Within DFT (r2SCAN), TiSiO4 (space group I4_1/a) is found to have a calculated band gap Eg of 2.90 eV.
Within r2SCAN+U, molybdenum oxide (Mo2O5) (space group C2/c) is found to have an average volume per atom of 15.1 Å³/atom.
Within r2SCAN+U, Ni2Sc2O5 (space group P-1) is found to have a max. atomic moment of 1.67 Bohr magnetons, a saturation magnetisation μ_0M_s of 0.00 T and an E(lowest non-FM order) − E(FM) of -76 meV per magnetic atom.
Within PBEsol+DMFT at 600 K, paramagnetic, lutetium vanadium nitride (LuVN2) (space group R-3m) is found to have a DMFT mass enhancement 1/Z of 2.07, a Sommerfeld constant per formula unit calculated within DMFT of 11.0 mJ/(mol K²), a highest DMFT-calculated instantaneous local moment along the quantization axis of 1.90 Bohr magnetons, a maximum persistent local magnetic moment along one axis in the paramagnetic state (DMFT) of 0.87 Bohr magnetons and an energy gap from paramagnetic DMFT of 0.0 eV.
delafossite CuNbN2 was studied in SCAN, where its average volume per atom equals 12.3 Å³/atom.
yttrium copper tungsten oxide (Y12Cu11WO28) (space group P1) was studied in r2SCAN+U, where its average volume per atom equals 14.4 Å³/atom.
Within DFT (r2SCAN), strontium zinc sulfide (SrZnS2) (space group P2_1/c) is found to have an average volume per atom of 24.4 Å³/atom.
intermetallic CoPd5In9 (space group P31m) was studied in DFT (r2SCAN), where its magnetic moment per atom equals 0.00 μB/atom.
Within DFT (r2SCAN), strontium carbide (SrC2) (space group C2/m) is found to have an average volume per atom of 17.1 Å³/atom. In the lab, SrC2 (I4/mmm) shows a volume of 19.09 Å³/atom (diffraction).
Within DFT (r2SCAN), KZn2Po2 (space group P1) is found to have an average volume per atom of 32.1 Å³/atom.
Within DFT (r2SCAN), LTO La2CuO4 is found to have a modulus of elasticity in shear of 65 GPa and a modulus of elasticity of 168 GPa. In experiments on it, the shear modulus is 62.92 GPa (ceramic, corrected to zero porosity) and the Young's modulus is 152 GPa (ceramic, corrected to zero porosity).
Within r2SCAN+U, orthorhombic VPO4 (space group Cmcm) is found to have a crystal density of 3.75 g/cc and an energy relative to competing phases of -46 meV atom⁻¹.
zinc aluminum tantalum sulfide (ZnAl2TaS6) (space group P2/m) was studied in r2SCAN+rVV10, where its crystal density equals 4.45 g/cc, its energy relative to competing phases equals 26 meV atom⁻¹, its cohesive energy per atom equals 4.79 eV atom⁻¹ and its total DOS at the Fermi energy equals 0.09 per eV per atom.
Within r2SCAN+U, Zn2Ni2O3(O2) (space group P63/mmc) is found to have a magnetic moment per atom of 0.00 μB/atom.
Within DFT (r2SCAN), FeRuPt2 (space group I4/mmm) is found to have a formation energy of -0.12 eV atom⁻¹.
Ba(BF4)2 (space group Fddd) was studied in hybrid DFT (HSE06), where its calculated band gap Eg equals 10.29 eV.